First-principles data

Calculations on D024 TiPd₃ (No. 194) with optB88-vdW yield a lattice parameter a of 5.542 Å and a lattice parameter c of 9.055 Å. In experiments on it, a = 5.489, c = 8.964 Å (DO24).
Calculations on delta-AlO(OH) (No. 31) with HSEsol yield a lattice parameter a of 2.814 Å, a unit-cell edge length b of 4.183 Å and a lattice parameter c of 4.674 Å. Experiment gives AlO(OH) (Pmn21) a = 2.83 Å (single crystal, 295 K, single-crystal X-ray diffraction, on the paper's own axes).
Calculations on B2 RuGa with MS2 yield a lattice parameter a of 2.991 Å. Experiment gives it a = 3.01 Å (CsCl type).
Calculations on argyrodite-type Ag₇AsS₆ with LAK yield a lattice parameter a of 10.813 Å. Experiment gives it a = 10.475 Å (diffraction).